DFT results

monoclinic Al3Ga3Sb2N4 in No. 8 by PET-OMat-S (machine-learned potential) -> bulk elastic modulus 111 GPa
Sc2GaAl2N5 in C2/m, on the lattice of Sc2InAl2N5 by GGA-PBE -> average nearest-neighbor distance 2.110 angstrom, average of the 6 shortest interatomic distances from the Ga site 2.216 angstrom
rhombohedral Fe2BiLaO6 in No. 155 by MACE-MPA-0 (machine-learned potential) -> wavenumber of the lowest-lying optical phonon at the Brillouin zone centre (negative if imaginary) -110.7 1/cm
β-tin-type indium monoantimonide in No. 119, +1% isotropic strain within the (001) plane by r²SCAN -> V/N 28 Å3/atom; vs experiment: unstrained InSb (F-43m): volume 33.98 Å³/atom (diffraction)
tetragonal SrSnO3 in I4/mcm by HSE -> theoretical band-gap energy 3.4 eV; vs experiment: SrSnO3 (orthorhombic, Pnma): optical gap 3.88 eV (powder, UV-Vis reflectance)
orthorhombic Mo2HfZrSi4 in No. 25 by optB88-vdW -> density of electronic states g(E) within roughly 0.2 eV on either side of the Fermi level 0.712 states/eV per atom
ScMg2Se3F in P-6m2, +3% biaxial strain in the (0001) plane by GW (G0W0@PBE) -> theoretical band-gap energy 3.0 eV
Li4YNbO6 in C2 by SevenNet-l3i5 (machine-learned potential) (remark: without LO-TO splitting) -> highest-frequency Γ mode without LO–TO splitting 703 1/cm
monoclinic Si2CO6 in No. 5 by PBE+D3 -> hole effective mass (harmonic mean over directions) 2.778 mₑ
Nb2CGa MAX phase in No. 194 by MACE-MPA-0 (machine-learned potential) -> wavenumber of the lowest-lying optical phonon at the Brillouin zone centre (negative if imaginary) 79.13 1/cm
orthorhombic Nb3HfN4 in No. 44, +1% isotropic strain within the (100) plane by GGA-PBE -> V/N 11 Å3/atom
monoclinic Sn4S5Se3 in No. 8, Cm ordering, 50% unlike pairs by PBE+D3 (remark: doubtful: it includes the strain energy of another functional's geometry) -> relative energy taking the Cm atomic ordering with 33% unlike-species pairs as zero -5.307 meV/atom
diantimony tritelluride (Sb2Te3), nanosheet, ε_biax = +3% in plane by GGA-PBE -> elastic strain energy 12.99 meV/atom, mean in-plane 2D stress (positive = tensile) 2.003 N/m
B3 aluminium antimonide, +3% isotropic strain within the (001) plane by GGA-PBE -> wavenumber of the lowest-lying optical phonon at the Brillouin zone centre (negative if imaginary) 290.3 1/cm
rhombohedral ZrFe2SrO6 in No. 155 by r²SCAN -> theoretical band-gap energy 1.9 eV
orthorhombic Hg3SeTe2 in No. 21 by r²SCAN -> density of electronic states g(E) within roughly 0.2 eV on either side of the Fermi level 0.026 states/eV per atom
trigonal GaInS2 in No. 164, ε_biax = +1.5% in the (0001) plane, all other strains zero by PBE+D3(BJ) (remark: doubtful) -> average electronic part of the relative permittivity 6.814, isotropically averaged refractive index n(λ → ∞) 2.610
Pb3SnRu2O9 in P4/mmm by WC -> density of electronic states g(E) within roughly 0.4 eV on either side of the Fermi level 0.401 states/eV per atom, DOS spin polarization near EF -14.47 %, largest local spin magnetic moment μ_spin 1.100 μB
trigonal SnHfS2Se2 in No. 156, pressurized to 1 GPa by PBE+D3(BJ) -> V/N 23 Å3/atom
rhombohedral cadmium dichloride (CdCl2) in No. 166, strained +4.5% in shear between [1-100] and [0001] by rev-vdW-DF2 -> elastic strain energy 0.965 meV/atom, shear stress 0.251 GPa
AlB3N2P2 in P3m1, +2.4% biaxial strain in the (0001) plane by r2SCAN+D3(BJ) -> perpendicular strain ε⊥ along the (0001) normal -0.079 %
orthorhombic Fe3TbBaO7 in No. 35 by PBE+U -> E_form -2.4 eV atom⁻¹
HfNbO4 in P-4m2, -3.6% uniaxial strain along [110], other dimensions held by SevenNet-l3i5 (machine-learned potential) -> elastic strain energy 17.64 meV/atom, axial stress under uniaxial loading (tensile positive) -14.15 GPa
cubic Ag4ScMg3 in No. 229 by optB88-vdW -> total density of states (TDOS) at EF 0.660 states/eV per atom